CsC2O2 [C2/m], -2.4% uniaxial strain along [010] by GGA-PBEsol -> lowest ω_opt(Γ) (< 0 if imaginary) 54.17 cm⁻¹, orientationally averaged electronic relative permittivity εr,∞ 2.781, direction-averaged n(0) 1.668
β-magnesium silicide, external pressure of 1.5 GPa by revTPSS -> volume per atom 20.7 Å³ per atom [lab value: Mg2Si (Fm-3m) at ambient pressure: volume = 21.34 Å³/atom (diffraction)]
Mg3ZnO4 [C2/m], +1.5% biaxial strain in the (100) plane, other dimensions held by HSEsol -> theoretical min. direct gap 5.182 eV
KGeO2H [Cmcm] by GW (G0W0@r2SCAN) -> theoretical min. direct gap 6.573 eV
Cd2Pb2ZnSe5 [R3m] by mBEEF (remark: doubtful: it includes the strain energy of another functional's geometry) -> formation enthalpy -0.54 eV atom⁻¹
SrCaAl4O8 [F-43m] by MACE-MPA-0 (machine-learned potential) -> bulk elastic modulus 158 GPa
NaCdClBr2 [P2_1/m] by MACE-MPA-0 (machine-learned potential) -> volume per atom 29.7 Å³ per atom
Mg2CdHgSe4 [I-4] by GGA-PBEsol -> polycrystalline P-wave velocity 3.649 km s⁻¹, vt (polycrystal) 1.688 km s⁻¹, ΘD (elastic) 188.1 K
Sc4PS3 [Pm-3m] by GGA-PBEsol -> formation enthalpy -1.94 eV atom⁻¹
CsRb2TlCl6 [R3] by HSE -> bulk elastic modulus 14 GPa
SrSnAs [Cmcm] by HSE -> theoretical bandgap energy 0.00 eV
RbCdP [P-6m2] by DFT-LDA -> electron effective mass m* 0.06 m0